DFT results

AlNb7V7AsO32 in P1, no. 1 by r2SCAN+U (remark: the magnetic order is undecided) -> magnetization M 0.04 μB/atom
AgGe20O36 in P-1 by r2SCAN meta-GGA -> magnetization M 0.00 μB/atom
intermetallic Y10Rh3Pd27 in I4/m, no. 87 by DFT (PBEsol) (remark: the magnetic order is undecided) -> max. atomic moment 0.07 μB, magnetization 0.00 T, absolute value of the spin polarization at E_F 4 %, energy advantage of parallel spin alignment over the best alternative arrangement 0.0 meV per magnetic atom
Mg12Cd5Zn12GeSe30 in Cm, no. 8, (1 1 1)-oriented surface by r2SCAN meta-GGA -> surface energy per unit area 0.49 J m-2
Sn3Sb2SeI4 in R3m by r2SCAN+rVV10 -> calculated bandgap 0.52 eV
Ge7Nb3N12 in P6_3/mcm, no. 193 by r2SCAN meta-GGA -> volume per atom 12.5 A^3/atom
Sr2In2S3 (strontium indium sulfide) in I2_13, no. 199, (2 1 1)-oriented surface by r2SCAN+rVV10 -> surface energy per unit area 0.58 J m-2
PdTa4S8 (palladium tantalum sulfide) in P6_3/mmc, no. 194 by r2SCAN meta-GGA -> volume per atom 18.5 A^3/atom
NiV2O6 (nickel(II) metavanadate) in C2/m, no. 12, (0 0 1)-oriented surface by r2SCAN+U+rVV10 -> surface energy per unit area 0.75 J m-2
Ti5As4 (titanium arsenide) in P6_3/mcm, no. 193 by r2SCAN meta-GGA -> volume per atom 15.6 A^3/atom
intermetallic TaIr8 in I4/mmm, no. 139, (4 1 1)-oriented surface by r2SCAN meta-GGA -> surface energy per unit area 2.86 J m-2
Al2Zr2Ti2Se4S7 in P-3m1 by vdW-DF3-opt2 -> calculated bandgap 0.00 eV
NaHf2TaN4 (sodium hafnium tantalum nitride) in P6_3/mmc, no. 194 by r2SCAN meta-GGA -> D_calc 10.76 g/cm^3, cohesive energy E_c 6.67 eV atom⁻¹
CdZnBe2Te4 (cadmium zinc beryllium telluride) in P2_1, no. 4 by HSE06 hybrid DFT -> calculated smallest direct gap 2.72 eV
Cs2MgBeAs2 in Ibam by G0W0@r2SCAN -> calculated G₀W₀ quasiparticle band gap 1.97 eV
InGaS3 (indium gallium sulfide) in P6_1, no. 169 by r2SCAN meta-GGA -> calculated smallest direct gap 2.63 eV [experiment: band gap 2.73 eV (imaging spectroscopic ellipsometry)]
LaInBiN (lanthanum indium bismuth nitride) in P6_3mc, no. 186 by HSE06 hybrid DFT -> formation energy from the elements -0.66 eV atom⁻¹
intermetallic Ta2NbW5Os in C2/m, no. 12 by r2SCAN meta-GGA -> incompressibility 286 GPa
Ca2ThMoO4(AsO4)(PO4) in I4_1md, no. 109, (1 0 0)-oriented surface by r2SCAN meta-GGA -> IP 7.34 eV
CsY3S4 (cesium yttrium sulfide) in R-3m, no. 166 by r2SCAN+rVV10 -> magnetization M 0.00 μB/atom
CsLaIr4Ge2Si2 in P4mm, no. 99, (0 0 1)-oriented surface, alternate slab termination by r2SCAN meta-GGA -> surface energy per unit area 0.47 J m-2
CaAu2HfO4 in P2/m by r2SCAN meta-GGA -> incompressibility 126 GPa
TaW3N6 (tantalum tungsten nitride) in P6_3/mcm, no. 193 by r2SCAN meta-GGA -> formation energy from the elements -0.78 eV atom⁻¹
CaZn15S16 (calcium zinc sulfide) in P3m1, no. 156 by r2SCANh -> volume per atom 20.2 A^3/atom
CdCl2 (cadmium dichloride) in P4_2/mnm, no. 136 by G0W0@r2SCAN -> calculated G₀W₀ quasiparticle band gap 4.89 eV [experiment: CdCl2 (phase not stated): band gap 6.7 eV (35 K, approximate, onset of interband transition above exciton peak, reflectance)]
LiBaMgInSe4 in I-4, no. 82 by a fit to the RPA's screening (on r2SCAN's bands) -> screening wave vector 1.16 Å⁻¹
intermetallic MgTaZn6 in Fm-3m, no. 225 by r2SCAN meta-GGA -> D_calc 8.20 g/cm^3, energy above the lowest-energy combination of other phases 37 meV atom⁻¹, cohesive energy E_c 2.39 eV atom⁻¹, N(E_F) 0.14 per eV per atom
intermetallic ScTi2Mo2Tc2 in R-3m, no. 166, (01-15)-oriented surface by r2SCAN meta-GGA -> surface energy per unit area 2.45 J m-2
Mg30SiTe32 in Cm, no. 8, Ag interstitial (Ag_{i}) by r2SCAN+rVV10 -> interstitial silver binding energy 0.16 eV, relaxation volume of one Ag interstitial 25.6 Å³, ΔM_tot of the cell on adding one Ag atom 1 μB
KNaAl2Si2Te2Se6 in P1 by r2SCAN+rVV10 -> incompressibility 19 GPa
Sr3ZrO5 in P4/mbm, (110) surface by r2SCAN+rVV10 -> surface energy per unit area 1.12 J m-2
HgSi7(P2O7)8 in P-3 by HSE06 hybrid DFT -> calculated bandgap 1.92 eV